Q: What does PET-OMAD-S (machine-learned potential) give for BaNiBr6 in R-3m?
A: The volume is 27.4 Å³/atom.

Task: estimate the PBEsol result for Hg2SiTe4 in I-42m.
Answer: volume 33.1 Å³/atom

Task: estimate the r2SCAN+rVV10 result for trigonal ScPbIO6 in P312, trigonal.
Answer: volume 14.3 Å³/atom

Task: estimate the r²SCAN result for Ga2Al8P4Sb5As in C2 (-1% biaxial strain in the (001) plane).
Answer: volume 24.6 Å³/atom

Task: estimate the PBEsol result for Ni8N in Fm-3m (+1% uniaxial strain along [001]).
Answer: volume 10.0 Å³/atom

Q: What does SevenNet-0 (machine-learned potential) give for rhombohedral Ti2FeCoSb2 in R3m, rhombohedral?
A: The volume is 17.1 Å³/atom.

Q: What does PET-OMat-S (machine-learned potential) give for orthorhombic Mn2SeTe in Pmmn, orthorhombic (remark: not the ground state)?
A: The volume is 21.8 Å³/atom.

Task: estimate the r2SCAN+D3(BJ) result for cubic AsO2 in Im-3m, cubic.
Answer: volume 11.1 Å³/atom
Experiment gives AsO2 (Pnma) a volume of 13.63 Å³/atom (diffraction).